Se5 Zr1 [#63], -0.8% uniaxial strain along [001] by optPBE-vdW (remark: doubtful) → lowest q = 0 optical phonon frequency ν_opt (minus sign if imaginary) 17.92 cm^-1
ZrVSn [I4/mmm] by r2SCAN+SOC → ΔHf -0.3 eV per atom
CsLi2Au3Br6 [C2/m] by r2SCAN (remark: without LO-TO splitting) → highest phonon wavenumber at q = 0 (without LO–TO splitting) 262 cm^-1
F6 Pd1 Zr1 [#148] by PBEsol (remark: without LO-TO splitting) → highest phonon wavenumber at q = 0 (without LO–TO splitting) 627 cm^-1
F2 Rb1 [#139], +3% uniaxial strain along [100], other dimensions held by MS-PBEl → density of states within about 0.2 eV of the Fermi energy 1.699 states/eV per atom, Fermi-surface average of vF 0.616 10⁵ m/s
zirconium molybdate [#12], +3.38% shear strain between [100] and [010] by PET-OMat-S+D3(BJ) (machine-learned potential) → energy difference ΔE with respect to the unstrained lattice 2.267 meV atom⁻¹, shearing stress (τ) 1.336 GPa
BaSrPd2Zn2 [P-3m1] by PET-OMAD-S (machine-learned potential) (remark: without LO-TO splitting) → highest phonon wavenumber at q = 0 (without LO–TO splitting) 186 cm^-1
Ca1 In2 Se4 [#97] by evGW0@r2SCAN → calculated Eg 2.9 eV
Ru5 Si4 Ta1 [#123], +0.75% biaxial strain in the (110) plane by SevenNet-0 (machine-learned potential) → energy difference ΔE with respect to the unstrained lattice 1.275 meV atom⁻¹, mean in-plane stress σ∥ (positive = tensile) 2.007 GPa
Li1 Na2 S4 Ta1 [#111], -1% uniaxial strain along [100] by r2SCAN (remark: without LO-TO splitting) → highest phonon wavenumber at q = 0 (without LO–TO splitting) 444 cm^-1
copper(III) fluoride [#12] by PBE0 → calculated Eg 4.3 eV
monoclinic AlNbO4 [C2/m] by r2SCAN → mean nearest-neighbour (NN) distance of aluminum for a coordination number of 6 1.910 Å
Cd2 Hg2 Mg1 Te5 [#160] by LC-ωPBE (remark: doubtful: differences from other cells or methods may come from unequal k-meshes, smearings or other settings) → calculated minimum direct band gap 6.848 eV
Ag1 Cl6 Mn1 Sc1 [#149] by LDA → magnetic moment per atom 0.6 μB/atom
Ag1 Ga1 Ni2 [#123] by TM → calculated Eg 0.0 eV
Ag1 Cu4 Sn1 [#216] by PBEsol → lowest q = 0 optical phonon frequency ν_opt (minus sign if imaginary) 66.06 cm^-1, electron-phonon coupling constant λ 0.428, 300 K electron mean free path 9.558 nm
Nb1 Ru1 Si1 [#129] by HSE06 → density of states within about 0.2 eV of the Fermi energy 0.568 states/eV per atom, Hill-averaged shear modulus GH 86.65 GPa, E_VRH 228.0 GPa, c11 256.2 GPa, c12 139.1 GPa, c13 185.2 GPa
Au1 K1 S2 [#127] by LDA → hole conductivity effective mass (directional harmonic mean) 2.241 mₑ
Pt1 Ti3 Zn2 [#99] by PBEsol → density 8.547 g/cc, ⟨dNN⟩ 2.677 Å, a 3.210 Å, c 8.853 Å, avg. NN distance at the Pt site (14 neighbors) 2.849 Å
In2 O7 Ti2 [#12], -1% biaxial strain in the (001) plane by MACE-MPA-0 (machine-learned potential) (remark: without LO-TO splitting) → highest phonon wavenumber at q = 0 (without LO–TO splitting) 823 cm^-1
Ag2 Ba3 Mg1 [#123] by r2SCAN → density of states within about 0.4 eV of the Fermi energy 0.885 states/eV per atom
Mo1 Ta1 W2 [#10] by PBEsol → volume 16 Å3/atom
NbW3S2Se6 [P3m1] by r2SCAN+D3(BJ)+SOC → volume 20 Å3/atom
Fe1 Hf2 Mn3 [#166], -1% uniaxial strain along [0001] by r2SCAN → magnetic moment per atom 0.9 μB/atom
Mo2 Nb1 Si2 [#127] by PBEsol → c33 347.9 GPa, c44 129.7 GPa, Poisson's ratio (Hill) 0.319, polycrystalline longitudinal sound velocity 6.712 km/s, vt (polycrystal) 3.459 km/s, Debye temperature ΘD from the average sound velocity 472.0 K
Ca1 Mn1 O6 Se1 Sr1 [#82] by PBEsol+DMFT (remark: not the ground state) → calculated Eg 0.7 eV
NbCu2 [Immm] by r2SCAN (remark: doubtful: the k-mesh, or the interpolation on it, may be too coarse) → density of states within about 0.2 eV of the Fermi energy 0.487 states/eV per atom, Fermi-surface average of vF 4.072 10⁵ m/s
aluminum arsenate [#216] by HSE06 → volume 20 Å3/atom [experimental value: AlAsO4 (P3121): volume 13.66 Å³/atom (diffraction)]
Ca6 S3 Se1 Te2 [#5] by r2SCAN → density 3.479 g/cc, ⟨dNN⟩ 2.882 Å, a 7.329 Å, unit cell dimension b 12.69 Å, c 7.284 Å, interaxial angle β in the conventional cell 109.1 °
F6 Ni1 Pt1 [#148], +1.5% biaxial strain in the (10-10) plane, other dimensions held by r2SCAN (remark: without LO-TO splitting) → highest phonon wavenumber at q = 0 (without LO–TO splitting) 582 cm^-1
As5 In6 Sb1 [#156] by r2SCAN → ⟨dNN⟩ 2.663 Å, a 4.362 Å, c 21.57 Å, avg. NN distance at the In site (4 neighbors) 2.681 Å
rubidium tellurite [#150], +1.5% biaxial strain in the (0001) plane by r2SCAN → lowest q = 0 optical phonon frequency ν_opt (minus sign if imaginary) 58.55 cm^-1